{"formula": "ThTi2O6", "sg": "C2/m", "xc": "LAK", "hole mass (harmonic mean over directions) [m_e]": 1.310}
{"formula": "PbTl₄Te₃", "sg": "No. 140", "case": "+0.75% isotropic strain within the (001) plane", "xc": "PET-MAD-S 1.6 (machine-learned potential)", "volume [Å³/atom]": 34, "measured": "unstrained PbTl4Te3 (I4/mcm): volume 31.96 Å³/atom (diffraction)"}
{"formula": "Au₂ClI", "sg": "No. 166", "xc": "RPBE", "volume [Å³/atom]": 26}
{"formula": "α-elemental boron", "case": "+2.4% shear deformation between [1-100] and [0001]", "xc": "PBEsol", "hole mass (harmonic mean over directions) [m_e]": 0.279, "energy relative to the unstrained cell [meV/atom]": 2.662, "shear stress [GPa]": 4.968, "measured": "unstrained B (β-rhombohedral, R-3m): hole mass 1.8 m_e"}
{"formula": "ZrHf₂Se₄Te₂", "sg": "No. 156", "case": "-1% isotropic strain within the (0001) plane", "xc": "r2SCAN+D3(BJ)", "volume [Å³/atom]": 26}
{"formula": "Mg3CdZn2O6", "sg": "Cm", "case": "+1% biaxial strain in the (001) plane", "xc": "PBEsol", "remark": "doubtful", "hole mass (harmonic mean over directions) [m_e]": 0.965}
{"formula": "LaGaPb", "sg": "P63/mmc", "xc": "rev-vdW-DF2", "remark": "doubtful: it includes the strain energy of another functional's geometry", "formation energy [eV/atom]": -0.5}
{"formula": "MoTiN₂", "sg": "No. 123", "xc": "LDA", "density of states at the Fermi level [states/eV per atom]": 0.542, "mean Fermi velocity [10⁵ m/s]": 5.743}
{"formula": "Li2HgSiTe4", "sg": "I-42m", "xc": "PBE", "mean electron effective mass [m_e]": 0.13}
{"formula": "AlIn₂N₃", "sg": "No. 164", "case": "at 8 GPa", "xc": "LDA", "volume [Å³/atom]": 11}
{"formula": "MoW₃Te₈", "sg": "No. 44", "xc": "rev-vdW-DF2", "remark": "doubtful", "hole mass (harmonic mean over directions) [m_e]": 0.520}
{"formula": "In₂SrBaO₅", "sg": "No. 9", "xc": "SevenNet-0 (machine-learned potential)", "shear modulus (Hill average) [GPa]": 40.70, "Young's modulus (Hill average) [GPa]": 106.9}
{"formula": "TiCaB₄C₄", "sg": "No. 83", "case": "-3% equibiaxial strain in (001), other strain components zero", "xc": "vdW-DF", "calculated band gap [eV]": 0.0}
{"formula": "Al₂GaInO₆", "sg": "No. 146", "xc": "HSE06@PBE", "calculated band gap [eV]": 4.5}
{"formula": "CuScKO₃", "sg": "No. 44", "xc": "PBEsol", "density of states within about 0.2 eV of the Fermi level [states/eV per atom]": 0.165}
{"formula": "AlNaCs₂Cl₆", "sg": "No. 225", "xc": "PBE", "mean electron effective mass [m_e]": 0.43}
{"formula": "Mn₄BaO₈", "sg": "No. 166", "xc": "PBEsol", "volume [Å³/atom]": 13}
{"formula": "SrAl2HfO6", "sg": "I-42m", "xc": "r2SCAN", "volume [Å³/atom]": 10}
{"formula": "alpha-cristobalite SiO2", "sg": "P43212", "xc": "PBEsol", "hole mass (harmonic mean over directions) [m_e]": 1.893}
{"formula": "ScInN2", "sg": "I41/amd", "xc": "PET-OMAD-S (machine-learned potential)", "remark": "without LO-TO splitting", "highest zone-center phonon frequency [cm-1]": 512}
{"formula": "Cr₂MoSi₆", "sg": "No. 21", "case": "-0.8% isotropic strain within the (001) plane", "xc": "PBE", "energy relative to the unstrained cell [meV/atom]": 2.140, "mean in-plane stress, positive in tension [GPa]": -3.406}
{"formula": "YCrO₃ (yttrium orthochromite)", "sg": "No. 167", "case": "-1.5% equibiaxial strain in (0001), other strain components zero", "xc": "PBE", "net magnetic moment [μB/atom]": 0.0}
{"formula": "LiCdPO4", "sg": "I-4", "xc": "GW (G0W0 from PBE)", "calculated smallest direct gap [eV]": 6.155}
{"formula": "Pt₂SSe₃", "sg": "No. 156", "case": "uniaxial strain ∥ [11-20]: +1.2%", "xc": "PBE+D3(BJ)", "calculated band gap [eV]": 0.0}